First-principles data

Task: estimate the r2SCAN result for K$_{2}$CoH$_{5}$ (Fmm2, orthorhombic).
Answer: ΔH$_{f}$ -0.1 eV atom⁻¹

Task: estimate the PBE result for Er$_{2}$YO$_{4}$I (Cmcm, orthorhombic).
Answer: ΔH$_{f}$ -3.3 eV atom⁻¹

Q: What does r2SCAN+rVV10 give for RbAu$_{2}$Br$_{6}$Cl (Cc, monoclinic) (spin-paired calculation)?
A: The ΔH$_{f}$ is -0.6 eV atom⁻¹.

Task: estimate the r2SCAN+rVV10 result for TlLaTe$_{2}$ (R$\bar{3}$m, rhombohedral).
Answer: ΔH$_{f}$ -1.3 eV atom⁻¹

Q: What does r2SCAN+U give for o-LuFeO$_{3}$?
A: The ΔH$_{f}$ is -2.8 eV atom⁻¹.

Task: estimate the r2SCAN result for CaCdSi$_{2}$O$_{6}$ (C2/c, monoclinic).
Answer: ΔH$_{f}$ -2.8 eV atom⁻¹

Task: estimate the HSE06 result for Ag$_{3}$CuI$_{4}$ (P$\bar{4}$3m, cubic).
Answer: ΔH$_{f}$ -0.4 eV atom⁻¹

Task: estimate the PBE result for ScCrN$_{2}$ (R$\bar{3}$m, rhombohedral).
Answer: ΔH$_{f}$ -1.2 eV atom⁻¹

Q: What does HSEsol give for sodium zinc antimonide (P4/nmm, tetragonal)?
A: The ΔH$_{f}$ is -0.4 eV atom⁻¹.

Task: estimate the HSE06 result for wurtz-stannite AgCd$_{2}$GaS$_{4}$.
Answer: ΔH$_{f}$ -0.7 eV atom⁻¹

Q: What does r2SCAN give for trigonal lanthanum scandium borate?
A: The ΔH$_{f}$ is -3.3 eV atom⁻¹.

Task: estimate the HSEsol result for vacancy-ordered double perovskite caesium hafnium chloride.
Answer: ΔH$_{f}$ -2.2 eV atom⁻¹

Q: What does r2SCAN+U give for LiMn2O2(PO4) (P-1)?
A: The ΔH$_{f}$ is -2.2 eV atom⁻¹.

Task: estimate the r2SCAN result for Ba2CdO2S (P63mc).
Answer: ΔH$_{f}$ -2.2 eV atom⁻¹

Q: What does r2SCAN give for SrMg$_{2}$ Laves phase?
A: The ΔH$_{f}$ is -0.1 eV atom⁻¹.
Experiment gives it a formation enthalpy of -21.4 kJ/mol.

Q: What does r2SCAN give for Mn$_{5}$Co$_{8}$Al$_{3}$ (Pm$\bar{3}$m, cubic)?
A: The ΔH$_{f}$ is -0.3 eV atom⁻¹.